Calculated properties

| formula | symmetry | system | functional | remark | result | measured |
|---|---|---|---|---|---|---|
| BaCaSr2Zr4O12 | Imm2 | - | DFT-PBEsol | doubtful: the cell and its end members may not have kept one structure | energy of mixing from BaSrZr2O6 and CaSrZr2O6 in the Amm2 structure 3.157 meV/atom | - |
| beta-silicon carbide | - | - | Tersoff (force field) | - | volume 10 Å³/atom | volume 10.35 Å³/atom (diffraction) |
| Mg4SnPbO8 | F-43m | - | SevenNet-l3i5 (machine-learned potential) | - | formation energy -2.1 eV/atom | - |
| LiLaTi2O6 | Pmm2 | - | HSE06+D3(BJ) | - | calculated widest gap near the Fermi level 3.734 eV; calculated gap between filled and empty levels 3.734 eV | - |
| γ-iron disilicide | - | (111) surface plane, thickness t = 6.2 Å | RPBE | - | work function 5.0 eV | FeSi2 (Cmce): work function 4.7 eV (film, ultraviolet photoelectron spectroscopy) |
| CdI2-type magnesium chloride | - | two-dimensional (2D) nanosheet, thickness 1 layer | DFT (LDA) | doubtful: it includes the strain energy of another functional's geometry | formation energy -2.1 eV/atom | - |
| monoclinic ordered Sc<sub>0.5</sub>Al<sub>0.5</sub>BN<sub>2</sub> | Pm | - | AM05 | - | volume 9 Å³/atom | - |
| orthorhombic ordered Si<sub>0.5</sub>Ge<sub>0.25</sub>Sn<sub>0.25</sub> | Pmm2 | neutral Ge vacancy defect, 32-atom supercell at -2.4% (001) epitaxial strain, {001} in tetragonal indexing | DFT-PBE | - | calculated gap between filled and empty levels 0.000 eV | - |
| orthorhombic In<sub>2</sub>GaAsSb<sub>2</sub> | Imm2 | (100) surface plane, thickness t = 8.9 Å | HSE06+D3(BJ) | - | calculated band gap 1.4 eV | - |
| orthorhombic Nb<sub>2</sub>VSi<sub>6</sub> | C222 | neutral Nb-on-vanadium antisite, 36-atom supercell | DFT-PBEsol | - | density of states within about 0.4 eV of the Fermi level 0.358 states/eV per atom | - |
| rhombohedral FePdSi<sub>4</sub> | R-3m | (11-20) surface plane, thickness t = 7.5 Å | SevenNet-l3i5 (machine-learned potential) | - | surface energy 1.4 J/m2 | - |
| orthorhombic ordered Hf<sub>0.5</sub>Ti<sub>0.5</sub>O<sub>2</sub> | Pmma | (100) surface plane, thickness t = 7.8 Å | DFT-PBE | - | electron affinity 4.4 eV | - |
| rhombohedral BAlNP | R3m | (11-20) surface plane, thickness t = 7.9 Å | PET-MAD-S 1.6 (machine-learned potential) | - | surface energy 1.6 J/m2 | - |
| monoclinic Al<sub>10</sub>InGaN<sub>12</sub> | C2/m | - | SevenNet-l3i5 (machine-learned potential) | - | shear modulus (Hill average) 137.3 GPa; Young's modulus (Hill average) 346.9 GPa; highest zone-centre vibration of the computed cell 813.5 cm⁻¹; energy of mixing from Al5InN6 and Al5GaN6 in the C2/m structure 6.658 meV/atom | - |
| rhombohedral ScAlSb<sub>2</sub> | R3m | (11-20) surface plane, thickness t = 6.7 Å | DFT-PBE | doubtful: the cell's symmetry or starting geometry may have kept it from a lower structure | ionization potential 4.7 eV | - |
| rhombohedral ordered Zn<sub>0.5</sub>Hg<sub>0.5</sub>S<sub>0.5</sub>Se<sub>0.5</sub> | R3m | (11-20) surface plane, thickness t = 4.1 Å | PW91 | - | calculated band gap 1.9 eV | - |